* RuZn$_2$ in P4/mmm: DFT-PBEsol cell volume per atom 16.7 Å³/atom
* CInZr$_3$ in Pm-3m: DFT (r2SCAN) density of electronic states g(E) within roughly 0.2 eV on either side of the Fermi level 0.461 states/eV per atom, Drude ħω_p (rms average over x, y and z) 3.280 eV, ⟨ρλ⟩ (orientational average) 19.09 10⁻¹⁶ Ω m²
* CaPPt in I4$_1$md: optB88-vdW cell volume per atom 19.8 Å³/atom
* Cl$_6$NS$_2$Sb in Immm: PBEsol+D3 cell volume per atom 24.4 Å³/atom [observed: volume 26.22 Å³/atom (diffraction)]
* Rh2ZnIn in P4/mmm: DFT (LDA) density of electronic states g(E) within roughly 0.2 eV on either side of the Fermi level 0.314 states/eV per atom, mean carrier speed at the Fermi energy 6.186 10⁵ m/s
* In2PSb in R3m: LAK (remark: doubtful: it includes the strain energy of another functional's geometry) formation energy per atom -0.32 eV per atom
* Ag$_2$CaS$_3$SeSi in P1: hybrid DFT (HSE06) ρ$_{calc}$ 4.179 g/cm³, average nearest-neighbour interatomic distance 2.323 angstrom, a 6.142 angstrom, b-axis lattice constant 6.129 angstrom, unit-cell parameter c 6.153 angstrom, average Se nearest-neighbor distance 2.299 angstrom
* Ge$_2$Ru in C2/m, +1% uniaxial strain along [100]: mBEEF density of electronic states g(E) within roughly 0.2 eV on either side of the Fermi level 0.134 states/eV per atom, energy relative to the unstrained structure 1.510 meV/atom, stress along the uniaxial loading direction (positive for tension) 3.224 GPa
* AuCa$_2$Pd$_3$ in R-3m: DFT (r2SCAN) ρ$_{calc}$ 8.527 g/cm³, average nearest-neighbour interatomic distance 2.890 angstrom, a 5.490 angstrom, unit-cell parameter c 13.35 angstrom, mean bond length between the Au site and its 6 nearest neighbours 2.731 angstrom
* tetragonal O$_3$PbTi, +4.5% biaxial strain in the (110) plane: hybrid DFT (HSE06) calculated energy band gap 3.18 eV
* ordered Ba$_{0.8}$Ca$_{0.2}$S in R-3m: DFT-PBEsol harmonic mean of the directional hole effective masses 0.655 m_e, isotropic shear modulus μ (Hill approximation) 27.09 GPa, Young's modulus E in the Hill approximation 68.52 GPa, c$_{11}$ 80.18 GPa, c$_{12}$ 28.36 GPa
* W2TiSe4Te2 in P3m1: vdW-DF3-opt2 cell volume per atom 22.9 Å³/atom